Simulation summary

[DFT (r2SCAN)] (001) KLiCu₂Cl₄ surface (I222), 4.0 Å film: ionization potential = 5.55 eV
[DFT (r2SCAN)] Sc₂CrO₆ (I4̄2m): average volume per atom = 11.6 Å³/atom
[DFT (r2SCAN)] Sr2Pd3 (Cmce), (110) surface, 7.2 Å film: average DOS within approximately ±0.2 eV of the Fermi level = 0.399 states/eV per atom
[DFT (r2SCAN)] chalcopyrite AgInS₂ (I4̄2d), zirconium atom occupying an indium lattice site (Zr_In), 25% Zr: unit cell dimension a = 5.854 Å, c lattice constant = 11.60 Å, average distance from the dopant site to its 4 nearest neighbors = 2.459 Å, relative change in volume per atom = 0.893 %
[DFT-PBEsol] SrPo (Fm3̄m), arsenic atom occupying a polonium lattice site (As_Po), 1 in 16 (remark: doubtful): net μ_spin per cell = 0.250 μ_B, maximum local spin moment = 0.120 μ_B
[DFT (r2SCAN)] ordered ZrSe₁.₅Te₀.₅, neutral antisite selenium on the tellurium sublattice (Se_Te) in a sheet, 36-atom cell, from the pure elements: formation energy E_f = -0.78 eV
[TM] (100) YRhNiB₂C surface (I4̄m2), 5.4 Å film (remark: doubtful: it includes the strain energy of another functional's geometry): E_surf = 2.60 J/m2
[DFT-PBEsol] V₃Cr₃Pd₂ (R32): calculated electronic band gap = 0.00 eV
[TM] (001) BaNCOI surface (Pnma), 5.9 Å film (remark: doubtful: it includes the strain energy of another functional's geometry): E_surf = 0.32 J/m2
[PET-OMat-S (machine-learned potential)] wurtzite BP (P6₃mc), chromium atom occupying a boron lattice site (Cr_B), 1 in 36: substitution energy = 3.42 eV
[DFT (r2SCAN)] rutile-type SiO₂: average volume per atom = 7.8 Å³/atom; vs experimental value: volume = 7.75 Å³/atom (diffraction)
[TM] Ca₃La₂ (R3̄m), neutral hydrogen interstitial defect (Hᵢ), 35-atom cell, Ca-rich (remark: doubtful: it includes the strain energy of another functional's geometry): formation energy E_f = -0.81 eV
[DFT-PBEsol] CdZn4Se2Te3 (Cm), (010) surface, 4.2 Å film: ionization potential = 5.52 eV
[DFT-PBEsol] Rb₂K₂CdP₂ (R3̄m), strontium atom occupying a rubidium lattice site (Sr_Rb), 1 in 8: substitution energy = -0.32 eV
[DFT-PBEsol] ScHfPt4Al2 (P-6m2), Nb substituting for Hf, 1 in 4: average DOS within approximately ±0.4 eV of the Fermi level = 0.495 states/eV per atom
[vdW-DF2] (101̄0) Sc₃Cu₄Si₂ surface (P6̄2m), 11.0 Å film (remark: doubtful: it includes the strain energy of another functional's geometry): E_surf = 1.39 J/m2